formula	symmetry	case	theory	remark	result	experimental value
lanthanum niobate	P-4m2, no. 115	-	DFT-PBE	-	theoretical band gap 1.38 eV	LaNbO4 (monoclinic fergusonite, C2/c): band gap = 4.35 eV (powder, UV-vis diffuse reflectance)
Nb2Ti3ZrN6	P4/mmm, no. 123	+4.5% strain along [100], no Poisson relaxation	DFT (LDA)	-	mean density of states in a window of roughly ±0.4 eV centred on E_F 0.481 states/eV per atom	-
Cr4BiLiO8	I-4m2, no. 119	-	DFT-PBEsol	-	mean atomic volume 11.1 Å³ per atom	-
Fe10W2Eu	Immm, no. 71	-	PBE+U	-	unit-cell parameter a 4.697 Å; b-axis length 8.604 Å; length of lattice vector c 8.715 Å	-
Al2Hg2Li	P4/nmm, no. 129	-	DFT-PBEsol	-	crystallographic density D_x 7.289 g/cm^3; nearest-neighbor distance averaged over all atoms 2.720 Å; unit-cell parameter a 4.169 Å; length of lattice vector c 12.12 Å; average distance from the Hg site to its first coordination shell 2.856 Å	-
Ga3PAs2	P3m1, no. 156	-	DFT (LDA)	-	theoretical direct band gap 0.628 eV	-
zincblende beryllium sulfide	F-43m, no. 216	-3% strain along [001], no Poisson relaxation	PBEsol+D3(BJ)-ATM	-	ε_s 7.1	-
white tin (tin)	-	(001)-plane biaxial strain: -2%	DFT-PBEsol	-	mean atomic volume 26.1 Å³ per atom	unstrained Sn (I41/amd): volume = 27.05 Å³/atom (diffraction)
TiZr2Hf2N5	Immm, no. 71	(010)-plane biaxial strain: -2%	DFT (r2SCAN)	-	mean atomic volume 11.1 Å³ per atom	-
WCu2S2Se2	-	sheet	GLLB-SC	-	harmonic average of the effective mass of holes over crystal directions 0.510 mₑ	-
CaMnSO2	P4/mmm	-	PET-OMat-S (machine-learned potential)	-	G_H 43.25 GPa; Young's modulus (Voigt–Reuss–Hill average) 111.0 GPa; highest Γ-point phonon frequency of the simulation cell 606.6 cm^-1; ν_VRH 0.284; polycrystalline longitudinal elastic wave velocity v_l 6.298 km/s; v_t (polycrystal) 3.461 km/s	-
galena (lead(II) sulfide)	Fm-3m, no. 225	-	DFT (LDA)	without LO-TO splitting	top zone-centre optical mode 58 cm^-1	highest zone-centre phonon = 65.04 cm⁻¹ (300 K, zone-centre TO phonon)
Ti3MoCN	Imm2	-	DFT (r2SCAN)	-	mean atomic volume 12.9 Å³ per atom	-
Fe4TeSO12	Cmmm, no. 65	-	HSEsol	-	max. atomic spin moment m_s 3.382 μB	-
Ga2In2Sb3P	R3m, no. 160	+1.5% [11-20] uniaxial strain	DFT-PBE	-	mean atomic volume 30.9 Å³ per atom	-
Pd6Si2Ge	P-62c, no. 190	-	SevenNet-0 (machine-learned potential)	-	v_t (polycrystal) 1.636 km/s; Debye temperature (elastic) 224.8 K	-
W2F5	Imma, no. 74	-	DFT-PBE	doubtful: a missing or small moment may come from starting with too little spin, or none	mean density of states in a window of roughly ±0.4 eV centred on E_F 0.863 states/eV per atom	-
HfTiN2	P-6m2, no. 187	-	DFT-PBE	-	mean density of states in a window of roughly ±0.2 eV centred on E_F 0.496 states/eV per atom; mean magnitude of the group velocity on the Fermi surface 4.970 10⁵ m/s	-
AuInNa6S4	R-3, no. 148	-	DFT-PBEsol	-	m_e* 0.82 mₑ	-
ZrMo2CN2	I4/mmm, no. 139	-	PET-OMat-S (machine-learned potential)	without LO-TO splitting	top zone-centre optical mode 689 cm^-1	-
Cu3Se2Te	P3m1, no. 156	-	SevenNet-l3i5 (machine-learned potential)	-	mean atomic volume 21.5 Å³ per atom	-
WBaF6	Fm-3m, no. 225	-	SCAN	-	mean density of states in a window of roughly ±0.2 eV centred on E_F 1.803 states/eV per atom	-
AlGaZn3O6	R3m, no. 160	-1.5% [0001] uniaxial strain	DFT-PBE	-	harmonic average of the effective mass of holes over crystal directions 1.145 mₑ	-
TiS3	P21/m	-	GW (G0W0@PBE)	doubtful: the step to a band edge, which was taken from another method's bands, may not hold here	theoretical direct band gap 0.990 eV	band gap = 1.3 eV